Computed values

Compound, Symmetry, Case, Method, Remark, Result, experiment
Ga2AlAs3(11-20) surface, "P3m1, no. 156", film thickness 10.0 Å, HSE06@PBE, -, calculated lowest direct band-gap energy E_dir 1.847 eV, -
ruthenium (Ru), -, "(11-20) face, film thickness 5.4 Å", EAM (force field), -, surface formation energy 3.2 J m-2, -
MnP-type NiSi, Pnma, "(100) surface, 10.2 Å film", PBEsol, -, mean density of states in a window of roughly ±0.2 eV centred on EF 0.433 states/eV per atom, -
SnTiTe4, "P3m1, no. 156", "In-on-Sn substitution, substituted fraction x = 1/4", PBE+D3(BJ), -, substitution energy E_sub -0.1 eV, -
Li4C2PN3, "Amm2, no. 38", -, HSE06, -, calculated bandgap energy 3.0 eV, -
SnGe3I8, R-3m, "sheet, 3 layers", rVV10, -, nearest-neighbor distance averaged over all atoms 3.070 Å; vertical distance between the top and bottom atoms 17.60 Å; mean layer spacing 6.968 Å, -
zinc blende Si0.5Ge0.5(110) surface, -, H-terminated 6.0 Å slab, HSE06, -, calculated lowest direct band-gap energy E_dir 2.290 eV, -
Ga2InSc3N6, "Cm, no. 8", -, r2SCAN+SOC, doubtful: it includes the strain energy of another functional's geometry, E_f -1.1 eV atom⁻¹, -
silicon ditelluride (SiTe2), -, "neutral vacant Te site in a sheet, 36-atom supercell, Te-rich conditions", PBE, doubtful, ΔEf 0.2 eV, -
CdI2-type MgBr2, P-3m1, "neutral Li interstitial, under -0.5% of biaxial strain in the (0001) plane, 27-atom cell, Br-rich", MACE-MPA-0+D3(BJ) (machine-learned potential), -, ΔEf -0.8 eV, -
ordered ZnS0.25Se0.25Te0.5, "Cm, no. 8", -, Stillinger-Weber (force field), -, GH 33.03 GPa; aggregate Young's modulus Y (VRH) 87.30 GPa, -
AlGaO3, "R32, no. 155", "Pb-on-Ga substitution, substituted fraction x = 1/8", PBE, -, calculated widest DOS gap near the Fermi level EF 1.747 eV; calculated electronic gap between occupied and empty levels 0.000 eV, "AlGaO3 (alloy, R-3c): band gap 6.45 eV (film, XPS energy-loss onset)"
hexagonal La2O2S, P-3m1, -, PBEsol, -, E_f -3.2 eV atom⁻¹, "formation enthalpy -1724 kJ/mol (powder, average of compiled experimental values)"
L10 GaMn(110) surface, -, film thickness 9.6 Å, SevenNet-0 (machine-learned potential), -, surface formation energy 1.3 J m-2, -
CuSc, Cmcm, "(010) surface, 19.8 Å film", PET-OMAD-S (machine-learned potential), -, surface formation energy 1.1 J m-2, -
NiPtV(010) surface, "Imm2, no. 44", film thickness 9.1 Å, PW91, -, work function 4.3 eV, -
cesium dichloroiodide (CsICl2), "R-3m, no. 166", -, LDA, -, volume 31 Å³/atom, volume 35.27 Å³/atom (diffraction)
ZnSnP2, Fdd2, -, PBEsol, -, effective mass of electrons 0.07 m_e, -
ordered Mg0.25Zn0.625Cd0.125O, "P1, no. 1", -, r2SCAN+rVV10, doubtful: it includes the strain energy of another functional's geometry, E_f -1.9 eV atom⁻¹, -
magnesium metasilicate (MgSiO3), "C2/m, no. 12", -, PBEsol, -, mh* (harmonic average over directions) 2.542 m_e; GH 84.71 GPa; aggregate Young's modulus Y (VRH) 210.6 GPa; Poisson's ratio (Voigt–Reuss–Hill average) 0.243; isotropic aggregate VP 8.662 km s⁻¹; transverse acoustic velocity vT in polycrystalline form 5.047 km s⁻¹, "MgSiO3 (Pbca): Poisson's ratio 0.215 (295 K, Voigt-Reuss-Hill average of measured elastic constants); MgSiO3 (perovskite (GdFeO3 type), Pnma): shear modulus 184.2 GPa (Hill average); MgSiO3 (perovskite, Pnma): longitudinal speed of sound 10.94 km/s (298 K, isotropic average), transverse speed of sound 6.49 km/s (298 K, ultrasonic); MgSiO3 (phase not stated): Young's modulus 90 GPa (ceramic)"
titanium oxybromide (TiOBr), "Pmmn, no. 59", "two-dimensional crystal, 1L", PBE+D3(BJ), -, E_f -2.2 eV atom⁻¹, -
Al2NP(11-20) surface, "R3m, no. 160", film thickness 10.3 Å, MACE-MPA-0 (machine-learned potential), -, surface formation energy 0.5 J m-2, -
Ba4SrAl9, R3m, -, PET-MAD-S 1.6 (machine-learned potential), -, E_f -0.3 eV atom⁻¹, -
1T-tin diselenide, -, "two-dimensional crystal, N = 4 layers", PBE+D3(BJ), -, calculated bandgap energy 0.6 eV, bulk SnSe2 (P-3m1): band gap 1.0 eV
TaWTe4, P-6m2, "Cr substituting for W, 1 in 4", rev-vdW-DF2, doubtful, mean density of states in a window of roughly ±0.4 eV centred on EF 0.438 states/eV per atom, -
WSSe, P-3m1, "sheet, 1 layer", PBE+D3(BJ), doubtful, ionisation energy 5.0 eV, -
WMo3S4Te4, Pm, -, vdW-DF-C09, -, calculated widest DOS gap near the Fermi level EF 0.523 eV; calculated electronic gap between occupied and empty levels 0.523 eV, -
Sn2CuAu, -, "thin (010)-oriented layer, thickness ≈ 11 Å, indexed as {0001} in the underlying hexagonal cell, Si substituted for the outermost Sn", PBEsol, -, work function 4.8 eV, -
double perovskite ScNaCs2F6, -, -, revPBE, -, volume 19 Å³/atom, -
InGaSe2, R3m, "sheet, 1 layer", HSE06@PBE, -, calculated bandgap energy 2.4 eV, -
ordered W0.5Mo0.5Se2, "Pmma, no. 51", "neutral vacant Se site (next to 2 Mo and 1 W), 24-atom cell, chemical potentials of the pure elements", MACE-MPA-0 (machine-learned potential), doubtful: it includes the strain energy of another functional's geometry, ΔEf 2.6 eV, -
ordered W0.5Mo0.5S2, "Pm, no. 6", "neutral vacant S site (site 2 of 4), 36-atom cell, chemical potentials of the pure elements", MACE-MPA-0+D3(BJ) (machine-learned potential), -, ΔEf 3.3 eV, -